Formula	Space group	Case	Theory	Remark	Result	experiment
L12 Cu3Au	Pm-3m	-	AM05	-	sound velocity, longitudinal 4.42 km/s; v_T 2.14 km/s; T_D 303 K	Debye temperature = 285 K (calorimetric, low-temperature limit)
CaBi2	Cmcm	-	PBE0	-	formation energy per atom -0.59 eV per atom	-
CaAl2Si2O7(OH)2·H2O	Cmcm	-	MS2	-	lattice parameter along the a axis 5.833 Å; unit cell dimension b 8.817 Å; unit-cell parameter c 13.123 Å	a = 5.847, b = 8.79, c = 13.128 Å (295 K, diffraction, on the paper's own axes)
K3Ta2AsS11	#9	r2SCAN-optimized structure	PBE0	-	calculated bandgap 3.49 eV	optical gap = 2.21 eV (powder, electronic absorption spectroscopy)
Pb3O4	P42/mbc	on the r2SCAN structure	an optimally tuned hybrid with spin-orbit coupling	-	calculated min. direct gap 2.39 eV	-
monoclinic germanium monophosphide	-	-	r2SCAN+D4	-	lattice parameter along the a axis 15.676 Å; unit cell dimension b 3.629 Å; unit-cell parameter c 9.355 Å; unit cell parameter beta 103.75 deg	a = 15.14, b = 3.638, c = 9.19 Å (on the paper's own axes)
3R-copper(I) aluminate	-	r2SCAN-optimized structure	HSE06	on the structure from r²SCAN	ion-clamped dielectric constant 4.58	electronic permittivity = 3.6 (single crystal, along c, refractive index from interference fringes)
rutile-type nickel difluoride	-	-	vdW-DF-cx	-	spin moment at the Ni site 1.58 μ_B	ordered moment = 2 μB (tetragonal, for Ni, 23 K)
B11 TiAu	#129	-	r2SCAN	-	formation energy per atom -0.47 eV per atom	-
P2Se5 (diphosphorus pentaselenide)	#14	-	PBE	-	calculated min. direct gap 1.39 eV	-
w-aluminium nitride	-	-	LAK	-	shear modulus (isotropic average) 140 GPa; orientation-averaged Young's modulus 342 GPa; orientation-averaged Poisson's ratio 0.226; elastic constant C11 415 GPa; elastic constant C12 131 GPa; elastic constant C13 97.1 GPa	shear modulus = 137 GPa (ceramic, 298 K, hot-pressed), Young's modulus = 310 GPa (hexagonal), Poisson's ratio = 0.26, C11 = 410 GPa, C12 = 140 GPa (wurtzite, 300 K), C13 = 99 GPa
YRh2	#227	-	revPBE	-	lattice parameter along the a axis 7.587 Å	a = 7.489 Å (C15 (MgCu2 type))
InBr (indium monobromide)	#63	-	PBE0	-	lattice parameter along the a axis 4.591 Å; unit cell dimension b 12.651 Å; unit-cell parameter c 4.666 Å	a = 4.46, b = 12.39, c = 4.73 Å (diffraction, on the paper's own axes)
LiYF4	I41/a	-	PBEsol	-	highest zone-centre mode frequency (LO/TO splitting included) 570 1/cm	-
CrOCl (chromium(III) oxide chloride)	#59	-	vdW-DF2	in its own antiferromagnetic order	net magnetic moment μ 0.00 μB per atom	-
1T-VSe2	P-3m1	-	PBE0	-	net magnetic moment μ 0.33 μB per atom	-
rhombohedral tetracesium lead hexabromide	-	-	LAK	-	volume per atom 43.5 Å³ per atom	volume = 42.74 Å³/atom (293 K, diffraction)
C15 GdIr2	-	-	LAK	-	net magnetic moment μ 2.33 μB per atom	net moment = 2.33 μB/atom (roughly, by magnetic measurements)
sulvanite Cu3VS4	P-43m	-	r2SCAN-L	-	formation energy per atom -0.68 eV per atom	-
Na2WO4 (disodium tungstate)	#227	-	HSE06+D3	-	volume per atom 13.1 Å³ per atom	volume = 13.59 Å³/atom (298 K, diffraction)
melilite-type Sr2CdGe2OS6	-	-	r2SCAN+D4	-	volume per atom 24.0 Å³ per atom	-
Eu2O2(SO4)	C2/c	-	vdW-DF3-opt2	-	lattice parameter along the a axis 13.643 Å; unit cell dimension b 4.216 Å; unit-cell parameter c 8.170 Å; unit cell parameter beta 107.78 deg	-
ZnTe (zinc telluride)	#216	-	PBE	-	volume per atom 29.7 Å³ per atom	volume = 28.08 Å³/atom (diffraction)
Na7Co2O6	#15	-	r2SCAN+rVV10	in its own antiferromagnetic order	net magnetic moment μ 0.00 μB per atom	-
spodumene (LiAlSi2O6)	-	-	PBE	-	shear modulus (isotropic average) 74.0 GPa; orientation-averaged Young's modulus 186 GPa; orientation-averaged Poisson's ratio 0.260; elastic constant C11 201 GPa; elastic constant C12 82.6 GPa; elastic constant C13 98.0 GPa	shear modulus = 72 GPa (spodumene, single crystal, 298 K, isotropic average), Poisson's ratio = 0.26 (spodumene, isotropic Voigt-Reuss-Hill average from single-crystal elastic constants); LiAlSi2O6 (keatite type, P41212): Young's modulus = 118 GPa (ceramic)
CdCl2 (cadmium(II) chloride)	#166	-	PBE	-	lattice parameter along the a axis 3.908 Å; unit-cell parameter c 20.217 Å	a = 3.85, c = 17.46 Å (CdCl2 type)
ZrSe3 (zirconium triselenide)	#11	-	r2SCAN+D3	of the electrons alone, at long wavelengths	refr. index 3.05; optical birefringence 0.821	-
face-centered cubic metallic lead	-	-	optB86b-vdW	-	B_0 45 GPa	bulk modulus = 42 GPa (298 K)
eulytine (bismuth orthosilicate)	-	-	optB86b-vdW	-	volume per atom 14.4 Å³ per atom	volume = 14.38 Å³/atom (diffraction)
orthorhombic iridium monosilicide	-	-	HSE06, corrected for spin-orbit coupling	-	calculated bandgap 0.00 eV	-
PdGa	P213	-	PET-MAD (a learned potential that was trained on r2SCAN), at its own relaxed structure and not DFT's	-	volume per atom 14.7 Å³ per atom	volume = 14.68 Å³/atom (295 K, diffraction)
Li2GeO3 (lithium metagermanate)	#36	r2SCAN-optimized structure	G0W0@r2SCAN	-	calculated bandgap 7.09 eV	optical gap = 6.0 eV